Simulation summary

## monoclinic Cd2MgMnS4 (space group Pm, monoclinic), under +3.6% shear between [100] and [001]
DFT (PBE) results
net spin moment: 0.6 μ_B/atom

## Cs2AgSbBr6 double perovskite (space group Fm-3m)
LAK results
electron band mass: 0.29 m_e

## MnFe3Ni4 (space group I4/mmm), +1.5% uniaxial strain along [001]
MACE-MPA-0 (machine-learned potential) results
ΔE vs. the undeformed cell: 1.874 meV atom⁻¹
tension-positive uniaxial stress: 3.501 GPa

## monoclinic Nb2O10PV (space group Pm, monoclinic)
LAK results
remark: doubtful: it includes the strain energy of another functional's geometry
ΔHf: -2.5 eV/atom

## tetragonal HfN2Zr (space group P4/mmm, tetragonal)
DFT (r2SCAN) results
V/N: 12 Å3/atom

## monoclinic AlN2Sc (space group Cm, monoclinic), under uniaxial strain of -3% in the [001] direction
DFT (r2SCAN) results
lattice parameter along the a axis: 5.906 angstrom
b: 10.18 angstrom
lattice constant c: 4.780 angstrom
volumetric mass density: 3.465 g/cc
mean nearest-neighbor separation: 1.935 angstrom
minimum first-shell coordination distance d_min of Sc: 2.056 angstrom

## monoclinic O6Si2Ti (space group C2, monoclinic), (001) biaxial strain, ε = +0.75%
PET-MAD-S 1.6 (machine-learned potential) results
ΔE vs. the undeformed cell: 0.338 meV atom⁻¹
mean in-plane stress σ∥ (positive = tensile): 0.498 GPa

## tetragonal H2RbTl (space group P4/mmm, tetragonal), constrained to the CsRbH2 lattice
DFT (PBEsol) results
computed minimum direct energy gap: 1.038 eV

## monoclinic Al7GaP8 (space group Pm, monoclinic), under uniaxial strain of +1% in the [010] direction
GFN1-xTB (tight binding) results
ΔE vs. the undeformed cell: 0.680 meV atom⁻¹
tension-positive uniaxial stress: 0.976 GPa

## vacancy-ordered double perovskite Cs2SnCl6 (space group Fm-3m)
HSEsol results
computed energy gap: 3.9 eV
expt.: band gap 3.9 eV (vacancy-ordered double perovskite)

## orthorhombic CdMnO2 (space group Pmmm, orthorhombic)
MACE-MPA-0 (machine-learned potential) results
V/N: 13 Å3/atom

## marcasite-type FeP2 (space group Pnnm)
MACE-MPA-0 (machine-learned potential) results
V/N: 13 Å3/atom

## tetragonal BCV2 (space group P4/mmm, tetragonal)
DFT (PBE) results
DOS within ~0.2 eV of EF: 0.464 states/eV per atom
average Fermi velocity: 3.688 10⁵ m/s

## trigonal MoSe2TaTe2 (space group P3m1, trigonal)
DFT (LDA) results
V/N: 23 Å3/atom

## PtPdSi2 (space group Pmn21), -1.6% biaxial strain in the (001) plane
DFT (LDA) results
V/N: 14 Å3/atom

## orthorhombic GeSi7 (space group Pmm2, orthorhombic), external pressure of 3 GPa
Tersoff (force field) results
lowest ω_opt(Γ) (< 0 if imaginary): 136.1 cm⁻¹

## NiSi2 (space group Fm-3m)
GFN1-xTB (tight binding) results
V/N: 15 Å3/atom
expt.: volume 13.17 Å³/atom (diffraction)

## Mo2Se3Te (space group P3m1), +1% biaxial strain in the (0001) plane, other dimensions held
DFT (r2SCAN) results
computed energy gap: 0.7 eV
expt.: Mo2Se3Te (alloy, P63/mmc): optical gap 1.42 eV (1 layer, photoluminescence peak)

## Bi2Se2Te, two-dimensional (2D) nanosheet, biaxially strained in plane by +1%
DFT (PBE) results
computed minimum direct energy gap: 1.197 eV

## cubic Hg2SrTl (space group Fm-3m, cubic), constrained to the NaSrHg2 lattice
DFT (PBEsol) results
remark: without LO-TO splitting
top zone-centre optical mode: 105 cm⁻¹

## SSeW, two-dimensional (2D) nanosheet
DFT (PBE) results
remark: doubtful
ionisation energy: 5.8 eV

## CdZnS2 (space group P3m1)
DFT (LDA) results
computed minimum direct energy gap: 1.184 eV

## GeSi3O8 (space group C2/m), +0.5% biaxial strain in the (100) plane
DFT (PBEsol) results
d_max from Ge to its first coordination shell: 1.899 angstrom
lattice strain Δd/d0 of the (100) planes: -0.478 %

## orthorhombic PdPr2Rh2V9 (space group Cmcm, orthorhombic)
DFT (PBE) results
V/N: 17 Å3/atom